Calculated properties

formula, symmetry, case, theory, remark, result, measured
CaLaSe2, I41/amd, "(001) surface, 11.9 Å film", HISS, -, calculated band-gap energy 0.00 eV, -
Fe2MnNi3, P4/nmm, -, HISS, -, density of states N(E) averaged over approximately E_F ± 0.4 eV 0.355 states/eV per atom; spin polarization ratio near the Fermi energy -49.86 %; maximum local spin moment 3.894 μ_B, -
Pt6SnTi, P4/mmm, "Pb replacing Sn, 1/4 substitution", LDA, -, density of states N(E) averaged over approximately E_F ± 0.4 eV 0.464 states/eV per atom, -
Hf4NiPd7Sn4, P-43m, -, HISS, -, calculated band-gap energy 0.00 eV, -
Sr6MgAg, I4/mmm, "(100) surface, 5.7 Å film", HSE06, -, electron work function 2.50 eV, -
AgBiSe3Sr, P21/m, -, LDA, doubtful, orientationally averaged effective hole mass (harmonic average) 1.145 m0, -
AgO7Se2Ta, Cmcm, -, HSE06+D3, -, calculated band-gap energy 3.84 eV, "band gap = 3.55 eV (powder, 295 K, diffuse reflectance)"
MgAgSn, F-43m, "(110) surface, 4.6 Å film", MS-B86bl, doubtful, density of states N(E) averaged over approximately E_F ± 0.2 eV 0.559 states/eV per atom, -
Ba4In2O, I41/amd, "(001) face, 15.2 Å thick film", r²SCAN, -, mean distance to the closest neighbouring atom 2.964 Å; film thickness measured between the outermost atomic centers 13.31 Å; min. internuclear distance 2.673 Å, -
CdHg3S5Zn, Cm, "neutral antisite Hg on the S sublattice (site 1 of 5), cell size N_atoms = 30", TPSSh, -, calculated largest energy gap near the Fermi level 0.556 eV; calculated E_gap (HOMO-LUMO) 0.000 eV; maximum local spin moment 0.000 μ_B, -
Sb4Sc5Se, Immm, "neutral antisite Sb on the Sc sublattice (site 2 of 3), 30-atom supercell, referenced to the pure elements", r2SCAN+SOC, doubtful: it includes the strain energy of another functional's geometry, E_f 3.64 eV, -
Mo8Ti, I4/mmm, "(110) face, 13.3 Å thick film", r²SCAN, -, mean distance to the closest neighbouring atom 2.675 Å; film thickness measured between the outermost atomic centers 11.05 Å; min. internuclear distance 2.636 Å, -
CaCuLaSe2Te, Cmcm, "neutral antisite Cu on the Te sublattice, 36-atom supercell, referenced to the pure elements", LDA, doubtful: it includes the strain energy of another functional's geometry, E_f 4.04 eV, -
Nb4SbSe8, F-43m, "(001) face, 15.8 Å thick film", HISS, -, electron work function 5.01 eV, -
C4NbSi2Ti, P3m1, "neutral Ti vacancy, 32-atom supercell, referenced to the pure elements", HSE06, doubtful: it includes the strain energy of another functional's geometry, E_f 7.12 eV, -
Pt4S2Se3Te3, Cm, -, rVV10, -, E_form -0.34 eV per atom, -
CN3Sc8, R-3m, "Hf replacing Sc (next to 3 N), 1/16 substitution", LDA, -, density of states N(E) averaged over approximately E_F ± 0.4 eV 0.714 states/eV per atom, -
Mg2Cd3Se2Te3, Imm2, "(100) surface, 6.7 Å film", LDA, doubtful: it includes the strain energy of another functional's geometry, surface energy γ 0.47 J/m2, -
Ca5MnP4, Cm, "neutral Mn-on-Ca antisite (site 3 of 5), 30-atom cell", r2SCAN+rVV10, not the ground state, total magnetic moment per cell 20 μ_B; maximum local spin moment 4.525 μ_B, -
TaNb5Se24I2, Cccm, -, HSE06, doubtful: the cell's symmetry or starting geometry may have kept it from a lower structure, calculated band-gap energy 0.61 eV, -
HgZn2S3, P3m1, "(11-20) surface, 9.7 Å film", HSE06, -, calculated smallest valence-to-conduction band gap at the same k-point 2.461 eV, -
Ni2Si6Ti, P-3m1, -, LDA, -, density of states N(E) averaged over approximately E_F ± 0.2 eV 0.411 states/eV per atom, -
KTe2Y, R-3m, "(10-10) face, 10.2 Å thick film", LDA, doubtful: it includes the strain energy of another functional's geometry, surface energy γ 0.94 J/m2, -
TaW4N5, P-6m2, "neutral W vacancy (site 1 of 2), 40-atom cell, from the pure elements", PBEsol, -, E_f -1.37 eV, -